TiMoNi4Ag2 (P-4m2); SevenNet-0 (machine-learned potential) (remark: without LO-TO splitting); ω_max(Γ) 231 cm⁻¹
Cl4 Fr1 K2 Rb1 (P2/m, No. 10); DFT-PBEsol (remark: without LO-TO splitting); ω_max(Γ) 154 cm⁻¹
ordered ZnS0.5Te0.5 (R3m, No. 160); rev-vdW-DF2 (remark: without LO-TO splitting); ω_max(Γ) 290 cm⁻¹
ZnPb4Te2Se3 (Cm); PET-OMat-S (machine-learned potential) (remark: without LO-TO splitting); ω_max(Γ) 160 cm⁻¹
Au3 Mg1 Mn1 (P2_1/m, No. 11); DFT-PBEsol (remark: without LO-TO splitting); ω_max(Γ) 261 cm⁻¹
Ca1 Mn1 Pd1 (Imma, No. 74); SevenNet-0 (machine-learned potential) (remark: not the ground state; without LO-TO splitting); ω_max(Γ) 280 cm⁻¹
As1 B2 P3 Sb2 (P3m1, No. 156); DFT-PBEsol (remark: without LO-TO splitting); ω_max(Γ) 816 cm⁻¹
Ag2 Ge1 Hg1 Te4 (Pmn2_1, No. 31); MACE-MPA-0 (machine-learned potential) (remark: without LO-TO splitting); ω_max(Γ) 184 cm⁻¹
Br4 Cl2 Li1 Rb1 Te1 (C2, No. 5); DFT-PBEsol (remark: without LO-TO splitting); ω_max(Γ) 285 cm⁻¹
C1 F4 (C2/c, No. 15), at a pressure of 8 GPa; r²SCAN+D3(BJ) (remark: without LO-TO splitting); ω_max(Γ) 1325 cm⁻¹
Au1 Cu1 Fe1 Pt1 (I-4m2, No. 119); MACE-MPA-0 (machine-learned potential) (remark: without LO-TO splitting); ω_max(Γ) 201 cm⁻¹
MgHg4S3Se2 (R3m); DFT-PBEsol (remark: without LO-TO splitting); ω_max(Γ) 340 cm⁻¹
ordered Sr2Ag3Al0.5Ga0.5 (Fmm2, No. 42); PET-OMAD-S (machine-learned potential) (remark: without LO-TO splitting); ω_max(Γ) 264 cm⁻¹
C2 N4 O4 S3 (C2/c, No. 15); HSE06+D3(BJ) (remark: without LO-TO splitting); ω_max(Γ) 1645 cm⁻¹
ordered Cs0.75Na0.25S (Immm, No. 71); SevenNet-l3i5 (machine-learned potential) (remark: without LO-TO splitting); ω_max(Γ) 473 cm⁻¹
Cd3Hg3S2Te4 (P3m1); DFT (r2SCAN) (remark: without LO-TO splitting); ω_max(Γ) 272 cm⁻¹
In2 S1 Se1 Te1 (Pm, No. 6); PET-OMat-S+D3(BJ) (machine-learned potential) (remark: without LO-TO splitting); ω_max(Γ) 324 cm⁻¹
ZrAu6Al (P4/mmm); MACE-MPA-0 (machine-learned potential) (remark: without LO-TO splitting); ω_max(Γ) 175 cm⁻¹
ordered PbS0.5Se0.5 (P3m1, No. 156); PET-MAD-S 1.6 (machine-learned potential) (remark: without LO-TO splitting); ω_max(Γ) 141 cm⁻¹
Al2 As1 B1 Sb2 (P3m1, No. 156); DFT-PBEsol (remark: without LO-TO splitting); ω_max(Γ) 540 cm⁻¹
ordered PbCdS1.5Te0.5 (R3m, No. 160); SevenNet-l3i5 (machine-learned potential) (remark: without LO-TO splitting); ω_max(Γ) 248 cm⁻¹
ordered Sn0.25Si0.75O2 (C2, No. 5); rigid-ion Morse (force field) (remark: without LO-TO splitting); ω_max(Γ) 1057 cm⁻¹
B4 Mo1 (Immm, No. 71); N12 (remark: without LO-TO splitting); ω_max(Γ) 871 cm⁻¹
Hg1 O4 W1 (Cmcm, No. 63); PET-OMAD-S (machine-learned potential) (remark: without LO-TO splitting); ω_max(Γ) 877 cm⁻¹; vs lab value: Hg1 O4 W1 (C2/c): highest zone-centre phonon = 924 cm⁻¹ (powder, Raman scattering at ambient pressure)
Al2 Ba1 Hf2 O8 (P-3, No. 147); SevenNet-l3i5 (machine-learned potential) (remark: without LO-TO splitting); ω_max(Γ) 942 cm⁻¹
Ge1 La1 Pt2 Sb1 (P4/nmm, No. 129); PET-OMat-S (machine-learned potential) (remark: without LO-TO splitting); ω_max(Γ) 216 cm⁻¹
Ge4 In1 La4 Sn1 (P4/m, No. 83); PET-OMat-S (machine-learned potential) (remark: without LO-TO splitting); ω_max(Γ) 196 cm⁻¹
Co1 Fe3 Mo2 (P6_3/mmc, No. 194); MACE-MPA-0 (machine-learned potential) (remark: without LO-TO splitting); ω_max(Γ) 308 cm⁻¹
Au1 Fe2 Ni4 Pd1 (P4/mmm, No. 123); DFT (LDA) (remark: without LO-TO splitting); ω_max(Γ) 261 cm⁻¹
C4HClN2S2 (P2_1/c, No. 14), at a pressure of 0.5 GPa; HSE06+D3(BJ) (remark: without LO-TO splitting); ω_max(Γ) 3200 cm⁻¹
Nb3Ag (P4/nmm); DFT-PBEsol (remark: without LO-TO splitting); ω_max(Γ) 229 cm⁻¹
Ni1 Ta5 (Cmmm, No. 65); EAM (force field) (remark: without LO-TO splitting); ω_max(Γ) 171 cm⁻¹